Simulation summary

compound & symmetry & system & observed & functional & cell volume per atom [Å³ per atom] \\
\hline
tetragonal NiAg$_2$ & I4/mmm & - & - & DFT-HSE06 & 15.2 \\
InAl2As3 & Imm2 & -3.6% biaxial strain in the (001) plane & - & DFT-r2SCAN & 23.6 \\
Ti3Cu4 & I4/mmm & -0.5% uniaxial strain along [001] & unstrained Ti3Cu4 (I4/mmm): volume 13.86 Å³/atom (diffraction) & DFT-r2SCAN & 13.7 \\
La2CoRh2Ni & C2/m & - & - & DFT-PBEsol & 16.8 \\
rhombohedral TeO$_3$ (tellurium trioxide) & R$\bar{3}$c & - & volume 11.27 Å³/atom (diffraction) & AM05+SOC & 11.8 \\
orthorhombic NiBiTe & Pmn2$_1$ & - & - & DFT-PBEsol & 22.6 \\
TaNb4 & I4/mmm & - & - & PET-OMAD-S (machine-learned potential) & 17.6 \\
orthorhombic BaSrZn$_3$O$_5$ & Amm2 & - & - & vdW-DF3-opt2 & 14.8 \\